Calculated properties

* trigonal In<sub>2</sub>Ga<sub>2</sub>As<sub>3</sub>Sb (P3m1, no. 156), external pressure of 2 GPa: SevenNet-0 (machine-learned potential) (remark: without LO-TO splitting) highest phonon wavenumber at q = 0 (without LO–TO splitting) 225 1/cm
* TiS3 (P21/m): r2SCAN+D3(BJ) mass density 3.248 g/cc, mean nearest-neighbor separation 2.242 Å, lattice parameter a 4.977 Å, b 3.399 Å, length of lattice vector c 8.780 Å, β angle of the conventional unit cell 97.29 ° [experimental value: density = 3.22 g/cm³ (pycnometry), a = 4.973, b = 3.405, c = 8.815 Å (powder XRD at room temperature, on the paper's own axes)]
* trigonal Pd<sub>3</sub>Ge<sub>2</sub> (P-3m1, no. 164): PBEsol electronic density of states near the Fermi level (within about 0.2 eV) 0.587 states/eV per atom, unscreened plasma energy averaged over polarisation directions 6.037 eV, in-plane Drude plasma frequency 6.094 eV, unscreened plasma frequency along c 5.921 eV, ρ × λ (directional average) 8.578 10⁻¹⁶ Ω m², basal-plane ρλ 8.277 10⁻¹⁶ Ω m²
* cubic ScNiCoIn (F-43m, no. 216): r2SCAN mass density 7.564 g/cc, mean nearest-neighbor separation 2.704 Å, lattice parameter a 6.245 Å, mean distance between the nickel site and the 8 closest atoms 2.704 Å
* tetragonal AuCu<sub>6</sub>Zn (P4/mmm, no. 123): MACE-MPA-0 (machine-learned potential) (remark: without LO-TO splitting) highest phonon wavenumber at q = 0 (without LO–TO splitting) 211 1/cm
* rhombohedral InGa<sub>4</sub>PAs<sub>4</sub> (R3m, no. 160), external pressure of 3 GPa: r2SCAN V/N 22.4 Å³/atom
* LaY5Sc2O12 (P1): PBEsol polycrystalline transverse sound velocity 3.490 km/s, Debye temperature from elastic constants 480.3 K
* rhombohedral Li<sub>2</sub>KInCl<sub>6</sub> (R-3, no. 148): MACE-MPA-0 (machine-learned potential) (remark: without LO-TO splitting) highest phonon wavenumber at q = 0 (without LO–TO splitting) 309 1/cm
* tetragonal BiAlO<sub>3</sub> (P4mm, no. 99), external pressure of 20 GPa: PBEsol (remark: without LO-TO splitting) highest phonon wavenumber at q = 0 (without LO–TO splitting) 815 1/cm
* rhombohedral Cd<sub>2</sub>Mg<sub>3</sub>S<sub>2</sub>Te<sub>3</sub> (R3m, no. 160), (0001)-plane biaxial strain: +2%: HSE06 V/N 30.8 Å³/atom
* tetragonal Ga<sub>5</sub>P<sub>4</sub>As (I-4m2, no. 119): r2SCAN elastic modulus C<sub>13</sub> 58.34 GPa, elastic modulus C<sub>33</sub> 137.7 GPa, elastic modulus C<sub>44</sub> 71.57 GPa, isotropic Poisson ratio (VRH) 0.228, Vickers hardness (empirical model) 8.556 GPa, longitudinal wave speed c<sub>L</sub> in a polycrystal 6.052 km/s
* hexagonal SrZn<sub>2</sub>Ag<sub>3</sub> (P6/mmm, no. 191): PBEsol incompressibility 75 GPa
* LiYS2 (P3m1): PBEsol hole eff. mass (directional harmonic avg.) 0.570 m_0, G<sub>VRH</sub> 14.24 GPa, Young's modulus E in the Hill approximation 38.87 GPa, elastic modulus C<sub>11</sub> 102.9 GPa, elastic modulus C<sub>12</sub> 28.55 GPa
* Ba2NiSi3 (Pmm2): WC V/N 24.0 Å³/atom
* GaAl2PAs2 (P3m1), at 4 GPa: mBJ calculated band gap 1.90 eV
* monoclinic LaGaSe<sub>2</sub> (P2<sub>1</sub>, no. 4), (001) in-plane biaxial strain of +3%, no out-of-plane cell relaxation: HSE06 calculated minimum direct energy gap 1.343 eV, strain-induced change in total energy 17.81 meV atom⁻¹, average in-plane stress (tensile positive) 3.527 GPa
* Sc3Pt2Ga (Immm): SOGGA electronic density of states near the Fermi level (within about 0.4 eV) 0.556 states/eV per atom
* Al3BN2P2 (P-4m2): PET-OMAD-S (machine-learned potential) V/N 12.8 Å³/atom
* rhombohedral TiSi<sub>3</sub>C<sub>4</sub> (R3m, no. 160): HSE06 calculated band gap 1.80 eV
* LuTiSi (P4/nmm): HSE06 electronic density of states near the Fermi level (within about 0.2 eV) 0.650 states/eV per atom
* MgVI4 (R-3m): PET-OMat-S+D3(BJ) (machine-learned potential) V/N 32.2 Å³/atom
* rhombohedral MnHfBr<sub>6</sub> (R-3, no. 148): HSE06 CBM effective mass 1.03 m_0
* PdPt3Ag2Ga2 (I4mm): SevenNet-l3i5 (machine-learned potential) V/N 15.8 Å³/atom
* rhombohedral InGa<sub>2</sub>BAs<sub>4</sub> (R3m, no. 160), (0001)-plane biaxial strain: -0.8%: v2-sregTM electronic density of states near the Fermi level (within about 0.2 eV) 0.031 states/eV per atom